DFT results

With r²SCAN, we obtain for Cd<sub>4</sub>Mg<sub>2</sub>S<sub>3</sub>Se<sub>3</sub> (space group P3m1) (at 8 GPa) a unit-cell parameter a of 4.048 Å, a lattice parameter c of 19.82 Å, a density ρ of 4.907 g/cm3, a ⟨d<sub>NN</sub>⟩ of 2.452 Å, a minimum distance from S to its nearest neighbors of 2.354 Å and a maximum distance from S to its first-shell neighbors of 2.469 Å.
Calculations on PbCaF4 (space group R-3m) with HSE06@PBE yield a theoretical E<sub>g</sub> (direct) of 6.210 eV.
With GGA-PBE, we obtain for ZrSiC<sub>2</sub> (space group P3m1) (remark: doubtful) a CBM effective mass of 0.74 mₑ.
Calculations on AlGa<sub>5</sub>As<sub>6</sub> (space group P3m1) (+2.4% isotropic strain within the (0001) plane) with GGA-PBEsol yield an out-of-plane strain normal to (0001) of -1.091 %.
Calculations on Ba2BiTaO6 (space group P4/mmm) with r²SCAN yield a volume per atom of 16 Å^3/atom.
With GGA-PBE, we obtain for Ta8C5 (space group R-3m) a N(E) within ~0.4 eV of E<sub>F</sub> of 0.433 states/eV per atom.
With Tersoff (force field), we obtain for GeSi<sub>5</sub> (space group P2/m) (at 1 GPa) a volume per atom of 20 Å^3/atom.
Calculations on Cd<sub>3</sub>B<sub>2</sub>Pb<sub>3</sub>C<sub>2</sub> (space group P-6m2) with AM05 yield a volume per atom of 19 Å^3/atom.
Calculations on Zn<sub>2</sub>Mg<sub>2</sub>SeTe<sub>3</sub> (space group Fmm2) (under uniaxial strain of -1.5% in the [100] direction) with r²SCAN yield a volume per atom of 29 Å^3/atom.
With GGA-PBE, we obtain for Zr<sub>3</sub>HfS<sub>8</sub> (space group Amm2) a theoretical bandgap of 0.9 eV.
With PBE0@PBE, we obtain for Ge<sub>4</sub>S<sub>2</sub>SeTe (space group Pm) a theoretical E<sub>g</sub> (direct) of 1.673 eV.
Calculations on HfCoNiSi2 (space group I-4m2) (-0.5% uniaxial strain along [110]) with GGA-PBEsol yield a N(E) within ~0.2 eV of E<sub>F</sub> of 0.723 states/eV per atom, a spin polarization ratio near the Fermi energy of 4.49 %, a highest spin magnetic moment among all atomic sites of 0.167 μB, a strain energy E<sub>s</sub> of 0.229 meV atom⁻¹ and a uniaxial tensile stress (negative in compression) of -0.890 GPa.
With LDA, we obtain for Nb<sub>2</sub>LiKO<sub>6</sub> (space group R3m) (remark: doubtful: it includes the strain energy of another functional's geometry) a heat of formation of -2.5 eV atom⁻¹.
Calculations on Sn<sub>2</sub>S<sub>3</sub>Se (space group P3m1) (at 1.5 GPa) with PBE+D3(BJ) yield a softest optical mode frequency at q = 0 (negative if unstable) of 35.69 cm⁻¹.
As measured, SnCsBrI2 (alloy, Pm-3m) has a band gap of 1.37 eV (film, optical absorption onset). With PBE+D3, we obtain for SnCsBrI<sub>2</sub> perovskite (space group P4/mmm) ((001) in-plane biaxial strain of +1.5%, no out-of-plane cell relaxation) a theoretical E<sub>g</sub> (direct) of 0.441 eV.
Calculations on SnSiGe<sub>2</sub> (space group R3m) (+3% isotropic strain within the (0001) plane) with GGA-PBE yield a N(E) within ~0.2 eV of E<sub>F</sub> of 0.071 states/eV per atom, a strain energy E<sub>s</sub> of 17.14 meV atom⁻¹ and an average in-plane normal stress (+ tensile, − compressive) of 3.464 GPa.